Calculations on vacancy-ordered double perovskite Cs2PbCl6 (+1.5% uniaxial strain along [111]) with PBE yield a cell volume per atom of 35.5 Å³ per atom. In the lab, unstrained Cs2PbCl6 (Fm-3m) shows a volume of 31.57 Å³/atom (diffraction). Calculations on K6ZnSe4 (P63mc) (+1.5% biaxial strain in the (0001) plane) with PET-OMat-S (machine-learned potential) yield a cell volume per atom of 33.9 Å³ per atom. Calculations on PtNiAgCu5 (Pmm2) (-0.75% uniaxial strain along [001]) with PBEsol yield a cell volume per atom of 12.4 Å³ per atom. Calculations on Mo3ReS4Se4 (P-6m2) (+1% biaxial strain in the (0001) plane) with PBE+D3(BJ) yield a cell volume per atom of 18.8 Å³ per atom. With MACE-MPA-0 (machine-learned potential), we obtain for Cu2SiP2 (Pmmm) (remark: doubtful: it relaxed to a cell whose proportions differ from the given one's by over 8%) a cell volume per atom of 15.2 Å³ per atom. Calculations on rhombohedral LaAlO3 with MACE-MPA-0 (machine-learned potential) yield a cell volume per atom of 11.2 Å³ per atom. When it is measured, the volume is 10.85 Å³/atom (diffraction). With SevenNet-0 (machine-learned potential), we obtain for SiP2O7 (P6_3/m) a cell volume per atom of 12.0 Å³ per atom. Measurements on SiP2O7 (P21/c) find a volume of 11.01 Å³/atom (diffraction). With PBE, we obtain for TiW2 (Cmmm) (+1.5% biaxial strain in the (001) plane) a cell volume per atom of 16.3 Å³ per atom. With PET-MAD-S 1.6 (machine-learned potential), we obtain for K2HgF2Cl2 (I4/mmm) a cell volume per atom of 27.4 Å³ per atom. Calculations on body-centered cubic Sn (at 0.5 GPa) with GFN1-xTB (tight binding) yield a cell volume per atom of 19.5 Å³ per atom. Measurements on Sn (I41/amd) at ambient pressure find a volume of 27.05 Å³/atom (diffraction). With SevenNet-0 (machine-learned potential), we obtain for Ga (Cmce) (-1.2% biaxial strain in the (001) plane) (remark: doubtful: it relaxed to a cell whose proportions differ from the given one's by over 8%) a cell volume per atom of 20.1 Å³ per atom. In the lab, unstrained Ga (Cmce) shows a volume of 19.59 Å³/atom (diffraction). Calculations on AlBN2 (Pmm2) with r²SCAN+D3(BJ) yield a cell volume per atom of 11.6 Å³ per atom.